DFT results

SrBi₂O₆ (#162); r2SCAN+D4; unit-cell parameter a 5.563 Å; unit-cell edge length c 5.322 Å [observed: a = 5.541, c = 5.34 Å (diffraction)]
Tb₃Fe₅O₁₂ (#230); r2SCAN; unit-cell parameter a 12.375 Å [observed: a = 12.436 Å (garnet, 298 K)]
Pt₂B (#194); BEEF-vdW; unit-cell parameter a 2.959 Å; unit-cell edge length c 10.466 Å
Hg₇InS₆Cl₅ (#2); PBEsol; unit-cell parameter a 7.389 Å; b-axis length 10.525 Å; unit-cell edge length c 13.734 Å; interaxial angle alpha 109.35 degrees; unit cell parameter beta 105.27 degrees; angle between the a and b axes 93.17 degrees
rock-salt AgF (#225); AM05; unit-cell parameter a 4.924 Å [observed: a = 4.93 Å (NaCl type)]
Cs3Nb2AsSe11 (Cc); LAK; unit-cell parameter a 15.683 Å; b-axis length 14.176 Å; unit-cell edge length c 10.448 Å; unit cell parameter beta 98.55 degrees
Re₂C (#194); optB86b-vdW; unit-cell parameter a 2.851 Å; unit-cell edge length c 9.869 Å [observed: a = 2.842, c = 9.858 Å (powder XRD)]
CuAl₂O₄ (#227); rVV10; unit-cell parameter a 8.189 Å [observed: a = 8.076 Å (powder XRD)]
Ti₃O₅(OH)₂ (#12); AM05; unit-cell parameter a 16.180 Å; b-axis length 3.737 Å; unit-cell edge length c 9.400 Å; unit cell parameter beta 100.28 degrees
GdRh (#221); r2SCAN+rVV10; unit-cell parameter a 3.429 Å [observed: a = 3.442 Å (CsCl type)]
rhombohedral BiFeO₃ (#161); PBE0; unit-cell parameter a 5.578 Å; unit-cell edge length c 13.974 Å [observed: a = 5.578, c = 13.862 Å (rhombohedral, powder, XRD Rietveld)]
K₂ZnSn₂Se₆ (#130); r2SCAN+D4; unit-cell parameter a 8.199 Å; unit-cell edge length c 19.623 Å [observed: a = 8.151, c = 19.57 Å (293 K, diffraction)]
La₃CuGeSe₇ (#173); BEEF-vdW; unit-cell parameter a 10.847 Å; unit-cell edge length c 6.273 Å [observed: a = 10.62 Å (hexagonal)]
Sr₃Ga₃TaSi₂O₁₄ (#150); HSE06+D3; unit-cell parameter a 8.235 Å; unit-cell edge length c 5.047 Å [observed: a = 8.293, c = 5.078 Å (diffraction)]
double perovskite Sr₂CaWO₆ (#14); rev-vdW-DF2; unit-cell parameter a 5.759 Å; b-axis length 5.885 Å; unit-cell edge length c 10.029 Å; unit cell parameter beta 125.20 degrees [observed: a = 5.77, b = 5.854 Å (powder X-ray diffraction, on the paper's own axes)]
YAu₃ (#59); optB86b-vdW; unit-cell parameter a 5.006 Å; b-axis length 6.151 Å; unit-cell edge length c 5.111 Å
titanite-type CaSi₂O₅ (#15); r2SCAN+D4; unit-cell parameter a 6.331 Å; b-axis length 8.377 Å; unit-cell edge length c 6.544 Å; unit cell parameter beta 113.23 degrees [observed: a = 6.342 Å (single crystal, single-crystal X-ray diffraction at room pressure, on the paper's own axes)]
PrPt2 (Fd-3m); LDA; unit-cell parameter a 7.673 Å [observed: a = 7.709 Å]
RbClO3 (R3m); RPBE (remark: it relaxed far from the starting structure); unit-cell parameter a 6.164 Å; unit-cell edge length c 10.703 Å [observed: a = 6.089, c = 8.174 Å]
BaAl₄Se₇ (#7); r2SCAN-L; unit-cell parameter a 7.674 Å; b-axis length 6.565 Å; unit-cell edge length c 14.798 Å; unit cell parameter beta 121.10 degrees
body-centered cubic V; optB88-vdW; unit-cell parameter a 2.984 Å [observed: a = 3.04 Å (bcc, 298 K)]
KAg₂SbS₃ (#2); vdW-DF2; unit-cell parameter a 7.071 Å; b-axis length 9.855 Å; unit-cell edge length c 11.238 Å; interaxial angle alpha 91.11 degrees; unit cell parameter beta 92.97 degrees; angle between the a and b axes 90.17 degrees
NaCl-type YbP; revPBE+D3; unit-cell parameter a 5.496 Å [observed: a = 5.542 Å (rock salt (NaCl type), single crystal, 300 K, X-ray diffraction)]
Tm2ZnS4 (Pnma); optB86b-vdW; unit-cell parameter a 13.271 Å; b-axis length 7.727 Å; unit-cell edge length c 6.257 Å [observed: a = 13.308, b = 7.769, c = 6.285 Å (diffraction, on the paper's own axes)]
Na₂B₈O₁₃ (#14); PBE; unit-cell parameter a 8.649 Å; b-axis length 18.090 Å; unit-cell edge length c 6.639 Å; unit cell parameter beta 93.95 degrees
Fe2P-type Pt₂Ge; PBE; unit-cell parameter a 6.818 Å; unit-cell edge length c 3.544 Å [observed: a = 6.67, c = 3.52 Å (C22)]
rock-salt LaP (#225); BLYP; unit-cell parameter a 6.156 Å [observed: a = 6.025 Å (NaCl type)]
Er2CdS4 (Fd-3m); RPBE; unit-cell parameter a 11.346 Å [observed: a = 11.135 Å (spinel)]
KBiSe₂ (#166); r2SCAN; unit-cell parameter a 4.280 Å; unit-cell edge length c 23.100 Å [observed: a = 4.264, c = 23.029 Å (298 K, synchrotron powder diffraction)]
AlB2-type HoB₂; AM05; unit-cell parameter a 3.255 Å; unit-cell edge length c 3.790 Å [observed: a = 3.283, c = 3.815 Å (polycrystal, powder X-ray diffraction)]
SrB₄O₇ (#31); PBE0; unit-cell parameter a 10.725 Å; b-axis length 4.423 Å; unit-cell edge length c 4.231 Å [observed: a = 10.706, b = 4.431, c = 4.237 Å (diffraction, on the paper's own axes)]
stibnite Sb₂S₃; PBEsol; unit-cell parameter a 11.305 Å; b-axis length 3.833 Å; unit-cell edge length c 10.928 Å [observed: a = 11.299, b = 3.831, c = 11.227 Å (diffraction, on the paper's own axes)]